Calculated properties

At the DFT-LDA level, a nanosheet of In4TeSeS2 (Pm) (2 layers) (remark: doubtful) shows a valence band maximum below the vacuum level of 5.45 eV.
At the DFT-LDA level, a nanosheet of SnGeBi4Te8 (C2/m) (1 layer) shows an effective mass of electrons of 0.10 m_0.
According to HSE03, the (100) surface of PbSn4Se5 (I4/mmm) (8.5 Å film) has a theoretical minimum direct energy gap of 1.161 eV.
At the DFT (PBEsol) level, the ordered Hg0.8Zn0.2Se (11-20) surface (R3m) (6.4 Å film) shows an electron affinity (EA) of 4.53 eV.
At the PBE0@PBE level, the K3Cl2Br (001) surface (Immm) (20.7 Å film) shows a valence band maximum below the vacuum level of 7.06 eV.
According to PBE+D3(BJ), a nanosheet of antimony tritelluride (Sb2Te3) (R-3m) (3 layers) has an electron affinity (EA) of 4.29 eV.
According to DFT (PBE), Ta substituting for Mo in a sheet of ordered W0.5Mo0.5Te2 (16.7% Ta) (remark: doubtful: the average over energy may be far from the value at the Fermi level itself, and can even change the other way) has a density of states within about 0.4 eV of the Fermi energy of 0.273 states/eV per atom.
According to HSE06@PBE, the AlBN2 (11-20) surface (R3m) (8.5 Å film) has a theoretical minimum direct energy gap of 3.886 eV.
According to DFT (PBEsol), a (11-20) slab of niobium mononitride (NbN) (about 7 Å thick, with V for the outermost Nb) has a magnetization M of 0.31 μB/atom.
According to MACE-MPA-0 (machine-learned potential), Y2Sc2InGaN6 (C2) has a GH of 68.85 GPa, a VRH-averaged elastic modulus E of 176.5 GPa, an ω_max(Γ) of the simulation cell of 600.9 cm-1 and an E_mix (ref. YScInN3 and YScGaN3, both Imm2) of 1.838 meV atom⁻¹.
At the PW91 level, a (11-20) slab of thallium bismuth ditelluride (TlBiTe2) (about 11 Å thick, with Lu for the outermost Bi) shows a valence band maximum below the vacuum level of 4.47 eV.
At the optB88-vdW level, ScGa3O6 (R-3) (remark: doubtful: it includes the strain energy of another functional's geometry) shows an E_mix (ref. Ga2O3 and Sc2O3, both R-3) of 21.37 meV atom⁻¹.
Measurements on Sr (fcc, Fm-3m) find a work function of 2.74 eV (photoelectric). According to r2SCAN+D3(BJ), the (001) surface of Sr (Fm-3m) (12.0 Å film) has a work function Φ of 2.56 eV.
At the DFT (PBE) level, TaNb2HfC3 (R3m) shows an average volume per atom of 12.9 A^3/atom.
According to DFT-LDA, a nanosheet of HfTaSe4 (P2/m) (1 layer) has a density of states within about 0.2 eV of the Fermi energy of 0.375 states/eV per atom.
According to r2SCAN+D3(BJ), a nanosheet of 4H-tin(IV) selenide (1 layer) has a valence band maximum below the vacuum level of 6.28 eV.
According to DFT (PBE), the FeSeS (100) surface (Pmn21) (3.5 Å film) (remark: doubtful) has a work function Φ of 5.12 eV.
At the DFT (PBEsol) level, ordered TaAs0.5P0.5 (Imm2) shows a density of states within about 0.2 eV of the Fermi energy of 0.141 states/eV per atom.
According to DFT (PBEsol), AgCuZn (Imma) has an average volume per atom of 15.2 A^3/atom.
When BaTe (cubic, Fm-3m) is measured, the ionisation energy is 4.8 eV (298 K, photoelectric threshold). At the HSE06 hybrid DFT level, the B1 barium monotelluride (110) surface (7.5 Å film) shows a valence band maximum below the vacuum level of 4.04 eV.
At the r2SCAN meta-GGA level, a nanosheet of In4TeSe2S (remark: doubtful) shows an electron affinity (EA) of 4.31 eV.
Experimentally, undoped Li3Sb (β, Fm-3m) has a band gap of 1.25 eV. According to HSE06 hybrid DFT, a neutral Sb vacancy defect in β-trilithium antimonide (64-atom cell) has a theoretical largest spacing between adjacent energy levels near the Fermi level of 1.162 eV, a theoretical gap between the highest occupied and lowest unoccupied levels of 0.000 eV, a cell spin magnetic moment of 1 μB and a largest single-site spin moment (m_max) of 0.019 μB.
At the SevenNet-l3i5 (machine-learned potential) level, Fe4AlGeO8 (F-43m) shows a GH of 42.54 GPa, a VRH-averaged elastic modulus E of 116.5 GPa, an ω_max(Γ) of the simulation cell of 682.4 cm-1 and an E_mix (ref. Fe2AlO4 and Fe2GeO4, both Fd-3m) of 10.15 meV atom⁻¹.
In the lab, AlCo (CsCl type, Pm-3m) shows a bulk modulus of 162 GPa. According to r2SCAN meta-GGA, AlCo (P4/mmm) has a bulk elastic modulus of 200 GPa.
According to DFT (PBEsol), the In2GaAlAs3P (010) surface (Cm) (6.2 Å film) has a theoretical band gap Eg of 0.36 eV.
Measurements on AlN (P63mc) find an ionisation energy of 9.5 eV (air-exposed epitaxial film, unchanged after sputter and anneal, synchrotron ARUPS). At the DFT (PBE) level, the B1 aluminium nitride (001) surface (8.1 Å film) shows a valence band maximum below the vacuum level of 4.80 eV.
At the DFT (PBE) level, ordered Sn0.5Si0.25Ge0.25 (Imm2) shows an E_mix (ref. SnGe and SnSi, both Imm2) of 2.845 meV atom⁻¹ and an ω_max(Γ) of the simulation cell of 335.5 cm-1.
As measured, SiO2 (P42/mnm) has an optical gap of 8.75 eV (single crystal, 290 K, optical absorption threshold). At the DFT-LDA level, alpha-cristobalite silicon dioxide (P41212) shows a theoretical minimum direct energy gap of 5.292 eV.
At the MACE-MPA-0 (machine-learned potential) level, the perovskite cadmium metastannate (001) surface (8.2 Å film) shows a surface energy of 1.08 J/m^2.
At the DFT (PBE) level, In substituting for Cd (next to 1 Se and 3 Te) in Cd5SSe2Te2 (R3m) (6.67% In) shows an a-axis lattice constant of 4.479 Å, a unit cell dimension c of 55.04 Å, a mean dopant-site bond length (CN = 4) of 2.795 Å and a volume change per atom of 1.116 %.
According to DFT-LDA, a nanosheet of HfZrSe2Te2 (Pm) (1 layer) (remark: doubtful: the k-mesh, or the interpolation on it, may be too coarse) has a density of states within about 0.2 eV of the Fermi energy of 0.196 states/eV per atom.
At the RPBE level, the Mg5ZnO6 (100) surface (C2/m) (12.7 Å film) shows a valence band maximum below the vacuum level of 4.73 eV.